{"compound": "Bi2Se2Te", "space_group": "I4/mmm", "method": "r2SCAN meta-GGA", "enthalpy of formation [eV/atom]": -0.07, "expt.": "Bi2Se2Te (R-3m): formation enthalpy = -128 kJ/mol"}
{"compound": "GaAlIn2SbAs3", "space_group": "Pmm2", "method": "r2SCAN meta-GGA", "effective mass of electrons [m0]": 0.05}
{"compound": "CuGaC4P2N2", "space_group": "Cmm2", "method": "PET-OMAD-S (machine-learned potential)", "volume per atom [Å³/atom]": 24.0}
{"compound": "Ni5Sn", "space_group": "R32", "method": "MACE-MPA-0 (machine-learned potential)", "remark": "without LO-TO splitting", "highest optical phonon frequency at Γ [cm^-1]": 260}
{"compound": "GaAl2PAs2", "space_group": "P3m1", "method": "DFT (PBEsol)", "enthalpy of formation [eV/atom]": -0.43}
{"compound": "Cu2HgPbTe4", "space_group": "I-42m", "method": "SOGGA", "volume per atom [Å³/atom]": 29.9}
{"compound": "Rb2SrCd2S4", "space_group": "C2/m", "system": "+1% (001) biaxial strain", "method": "HSE06 hybrid DFT", "calculated band gap [eV]": 2.71}
{"compound": "TaTiNbAu", "space_group": "P4mm", "method": "HSE06 hybrid DFT", "DOS within ~0.2 eV of EF [states/eV per atom]": 0.711, "mean carrier speed at the Fermi energy [10⁵ m/s]": 4.331}
{"compound": "SbAsS2F2", "space_group": "Pmn21", "method": "r2SCAN+rVV10", "enthalpy of formation [eV/atom]": -1.12}
{"compound": "In4AlSb3As2", "space_group": "Imm2", "method": "HSE06 hybrid DFT", "calculated minimum direct energy gap [eV]": 0.461, "hole eff. mass (directional harmonic avg.) [m0]": 0.081}
{"compound": "TiSiC2", "space_group": "R3m", "method": "PBEsol on HSE06 bands + spin-orbit coupling", "directionally averaged hole mobility at 300 K [cm² V⁻¹ s⁻¹]": 50.77, "basal-plane hole mobility at 300 K [cm² V⁻¹ s⁻¹]": 35.63, "c-axis hole mobility at 300 K [cm² V⁻¹ s⁻¹]": 81.03}
{"compound": "Ti3Au", "space_group": "P4/mmm", "system": "+2% (001) biaxial strain, out-of-plane dimension fixed", "method": "PET-OMAD-S (machine-learned potential)", "remark": "without LO-TO splitting", "highest optical phonon frequency at Γ [cm^-1]": 242}
{"compound": "PtAl6Si2", "space_group": "P-62m", "method": "HSE06 hybrid DFT", "calculated band gap [eV]": 0.00}
{"compound": "TiRuNiAl", "space_group": "F-43m", "system": "keeping the HfRuNiAl lattice", "method": "HSE06 hybrid DFT", "remark": "doubtful", "lowest ω_opt(Γ) (< 0 if imaginary) [cm^-1]": 181.4}
{"compound": "SrPd2Al3", "space_group": "P6/mmm", "method": "DFT (PBEsol)", "remark": "without LO-TO splitting", "highest optical phonon frequency at Γ [cm^-1]": 385}
{"compound": "Ge3Se4O2", "space_group": "P1", "method": "r2SCAN-L", "hole eff. mass (directional harmonic avg.) [m0]": 1.251, "mixing energy relative to GeO2 and GeSe2 in the P3121 structure [meV/atom]": 71.77}
{"compound": "CuPt-ordered Ga2PAs", "system": "+1% (0001) biaxial strain, out-of-plane dimension fixed", "method": "GFN1-xTB (tight binding)", "strain energy [meV/atom]": 2.090, "⟨σ∥⟩ (tension positive) [GPa]": 1.437}
{"compound": "Zr2TiO", "space_group": "C2/c", "method": "r2SCAN+D3(BJ)-ATM", "enthalpy of formation [eV/atom]": -1.50}
{"compound": "Cd2Zn3Se3Te2", "space_group": "R3m", "method": "r2SCAN meta-GGA", "enthalpy of formation [eV/atom]": -0.66}
{"compound": "AlScO3", "space_group": "P21/m", "method": "GW (G0W0 from r2SCAN)", "calculated band gap [eV]": 7.03}
{"compound": "TiZrTa2Si2", "space_group": "I4mm", "method": "HSE06 hybrid DFT", "lowest ω_opt(Γ) (< 0 if imaginary) [cm^-1]": 134.8}
{"compound": "ScZrTaO6", "space_group": "P42nm", "method": "DFT (PBEsol)", "B0 [GPa]": 209}
{"compound": "La3CuGe3", "space_group": "Imm2", "system": "-3% (001) biaxial strain, out-of-plane dimension fixed", "method": "HISS", "calculated band gap [eV]": 0.00}
{"compound": "MnGa4", "space_group": "Im-3m", "system": "+1% biaxial strain in the (111) plane", "method": "rVV10", "DOS within ~0.4 eV of EF [states/eV per atom]": 0.415, "largest local magnetic moment (spin contribution) [Bohr magnetons]": 1.132, "expt.": "MnGa4 (Im-3m): ordered moment = 0.8 μB (for Mn, at 1.5 K, by neutron powder diffraction, on a polycrystal)"}
{"compound": "In3AlP2As2", "space_group": "P3m1", "system": "under uniaxial strain of -3% in the [1-100] direction", "method": "GFN1-xTB (tight binding)", "remark": "without LO-TO splitting", "highest optical phonon frequency at Γ [cm^-1]": 377}
{"compound": "MgSnO3", "space_group": "P21/m", "system": "-3% biaxial strain in the (001) plane", "method": "r2SCAN+D3(BJ)", "longest center-to-vertex distance in the O coordination polyhedron [angstrom]": 2.143, "(001) out-of-plane strain [%]": 2.254}
{"compound": "Cs2AgAuCd2Se4", "space_group": "C2/m", "method": "r2SCAN+D3(BJ)-ATM", "hole eff. mass (directional harmonic avg.) [m0]": 0.802}
{"compound": "CsCl-type KH", "system": "+1.2% (001) biaxial strain", "method": "DFT (PBEsol)", "static εr": 11.6}
{"compound": "MoSi2-type Au2Al", "space_group": "I4/mmm", "system": "+0.5% biaxial strain in the (001) plane", "method": "r2SCAN meta-GGA", "lattice constant a [angstrom]": 3.361, "c lattice constant [angstrom]": 8.739, "ρ [g/cc]": 14.16, "mean NN distance [angstrom]": 2.742, "shortest Al–neighbor distance in the first coordination shell [angstrom]": 2.743, "longest center-to-vertex distance in the Al coordination polyhedron [angstrom]": 3.361}
{"compound": "TlGa3Al2N6", "space_group": "P3m1", "method": "r2SCAN meta-GGA", "ρ [g/cc]": 6.399, "mean NN distance [angstrom]": 1.941, "lattice constant a [angstrom]": 3.218, "c lattice constant [angstrom]": 15.96, "average distance from the N site to its 4 nearest neighbors [angstrom]": 1.984}
{"compound": "WTiS3Te", "space_group": "P3m1", "method": "HSE06+D3(BJ)", "volume per atom [Å³/atom]": 18.7}
{"compound": "MgZnTe2", "space_group": "I-42d", "method": "PET-MAD-S 1.6+D3(BJ) (machine-learned potential)", "volume per atom [Å³/atom]": 30.4}